| compound | symmetry | system | method | remark | theoretical electronic band gap [eV] | measured |
|---|---|---|---|---|---|---|
| ordered MoS$_{0.75}$Se$_{1.25}$ | P3m1, no. 156 | - | PBE0@PBE | - | 1.57 | - |
| Th3P4-type trihafnium tetranitride | - | +2% biaxial strain in the (111) plane | PBE | - | 1.03 | unstrained Hf3N4 (cubic (c-Hf3N4), I-43d): band gap = 1.8 eV |
| Nb$_{2}$O$_{5}$ (niobia) | I4/mmm, no. 139 | - | AM05 | - | 1.00 | Nb2O5 (U3O8 type): band gap = 3.3 eV |
| PbSnSTe | R3m | at 1 GPa | B3PW91 | doubtful: the step to a band edge, which was taken from another method's bands, may not hold here | 0.85 | - |
| CdSnO$_{2}$ | P4mm, no. 99 | at 0.5 GPa | rev-vdW-DF2 | - | 0.53 | - |
| FeB$_{2}$ (iron diboride) | Pnma, no. 62 | +2% biaxial strain in the (010) plane | LDA | - | 0.42 | - |
| Pb3Zr2HfO9 | Pm | - | HSE06 | - | 3.68 | - |
| IrCoNiSi$_{6}$ | I4mm, no. 107 | at 6 GPa | r2SCAN | - | 0.00 | - |
| ordered Mg$_{0.5}$Cd$_{0.5}$SnSe$_{2}$ | Cmmm, no. 65 | -0.8% uniaxial strain along [001] | PBE+D3(BJ) | - | 0.00 | - |
| ordered W$_{0.25}$Mo$_{0.75}$S$_{1.5}$Se$_{0.5}$ | Pm, no. 6 | - | PBE0@PBE | - | 2.02 | - |
| rock salt niobium mononitride | - | at 3 GPa | PBEsol | - | 0.00 | NbN (δ, cubic, Fm-3m) at ambient pressure: band gap = 0 eV (a metal, no gap) |
| LiNbO$_{2}$S | Cc, no. 9 | +0.75% biaxial strain in the (001) plane | HSE06@PBE | - | 1.81 | - |
| TiAgCoAl | Pmmm | - | LAK | - | 0.00 | - |
| ordered MgS$_{0.25}$Se$_{0.25}$Te$_{0.5}$ | P4/mmm, no. 123 | - | HSE06@PBE | - | 1.55 | - |
| ZnCdV2O7 | C2 | C2 order with 100% unlike pairs | HSE06 | - | 3.84 | - |
| ordered Mg$_{0.5}$Zn$_{0.5}$GeO$_{3}$ | R3, no. 146 | -2.4% uniaxial strain along [11-20], other dimensions held | HSE06@PBE | - | 5.07 | - |
| cubic argentous oxide | - | +1.6% uniaxial strain along [110], other dimensions held | HSE03 | - | 0.84 | unstrained Ag2O (Pn-3m): band gap = 1.2 eV (approximate value) |
| AuAg$_{7}$InSb | Pm, no. 6 | - | LDA | - | 0.00 | - |
| LuYIn2 | Fm-3m | - | r2SCAN | - | 0.00 | - |
| Ge3Si5 | Cm | +1.5% uniaxial strain along [100] | GW (G0W0@PBE) | - | 0.81 | - |
| Pb$_{2}$ScNbO$_{6}$ (PSN) | P4/mmm, no. 123 | - | LDA | - | 1.23 | Pb2ScNbO6 (alloy, Pm-3m): band gap = 3.2 eV (optical absorption edge) |
| ordered GaTe$_{0.375}$Se$_{0.375}$S$_{0.25}$ | P3m1, no. 156 | - | PBE+D3(BJ) | - | 0.27 | - |
| Ca2ZnN2 | I4/mmm | +2.4% uniaxial strain along [110] | r2SCAN | - | 1.06 | Ca2ZnN2 (I4/mmm): optical gap = 1.6 eV (roughly, an indirect gap, at 300 K, by diffuse reflectance, on a polycrystal) |
| WMoO$_{5}$ | Amm2, no. 38 | - | revTPSS | - | 0.00 | - |
| Hf$_{2}$Au$_{3}$In$_{3}$ | Amm2, no. 38 | - | PBE | - | 0.00 | - |
| β-manganese monoboride | - | +4.5% biaxial strain in the (001) plane, other dimensions held | PBEsol | - | 0.00 | unstrained MnB (Pnma): band gap = 0 eV (a metal, no gap) |
| h-BN | P63/mmc | -2.4% biaxial strain in the (0001) plane | GW (G0W0@PBEsol) | - | 5.34 | unstrained BN (h-BN, P63/mmc): band gap = 5.9 eV (approximate) |
| ordered Hf$_{0.5}$Ti$_{0.5}$O$_{2}$ | P$\bar{4}$m2, no. 115 | on the lattice of HfZrO4 | r2SCAN | - | 2.38 | Hf0.5Ti0.5O2 (orthorhombic, Pbcn): optical gap = 3.42 eV (film, annealed, indirect allowed transition, XPS Hf:Ti 0.38:0.62, optical absorption) |
| GeSe | - | sheet, -1.5% biaxial strain in its plane | HSE06 | - | 1.00 | - |
| ordered Sn$_{0.25}$Ge$_{0.75}$Se | Pm, no. 6 | +1.5% uniaxial strain along [010], other dimensions held | GW (G0W0@PBE) | - | 0.99 | - |
| NaSrHg$_{2}$ | Fm$\bar{3}$m, no. 225 | - | LDA | - | 0.00 | - |
| CaZn$_{3}$O$_{4}$ | Fmm2, no. 42 | I-42m order | PW91 | - | 1.51 | - |